Simulation summary

Q: What does PBEsol give for Ag2HgPbTe4 (space group I-42m) (remark: without LO-TO splitting)?
A: The top optical phonon is 147 cm⁻¹.

Task: estimate the r2SCAN+D3(BJ) result for tetragonal PoGa2Te4 (space group I4/m, no. 87) (remark: without LO-TO splitting).
Answer: top optical phonon 236 cm⁻¹

Task: estimate the rVV10 result for rhombohedral ZrSe2 (space group R3m, no. 160) (remark: without LO-TO splitting).
Answer: top optical phonon 233 cm⁻¹

Q: What does r2SCAN+D4 give for K2TlAsCl6 (space group R3) (remark: without LO-TO splitting)?
A: The top optical phonon is 260 cm⁻¹.

Task: estimate the r2SCAN+rVV10 result for Pb5SnS5Te (space group P3m1) (-3% biaxial strain in the (11-20) plane, other dimensions held) (remark: without LO-TO splitting).
Answer: top optical phonon 254 cm⁻¹

Task: estimate the CHGNet 0.3.0 (machine-learned potential) result for Cu4Hg2SiGeS8 (space group Pm) (+1% uniaxial strain along [100], other dimensions held) (remark: without LO-TO splitting).
Answer: top optical phonon 347 cm⁻¹

Q: What does r2SCAN give for Cu3Au-type Pt3Ni (remark: doubtful: the run may have ended in a false, metastable or unconverged electronic or spin state; without LO-TO splitting)?
A: The top optical phonon is 201 cm⁻¹.

Task: estimate the PBEsol result for hexagonal CuS (space group P63mc, no. 186) (+2.4% isotropic strain within the (0001) plane) (remark: without LO-TO splitting).
Answer: top optical phonon 328 cm⁻¹
In the lab, CuS (P63/mmc) shows a highest zone-centre phonon of 475 cm⁻¹ (film, Raman spectroscopy).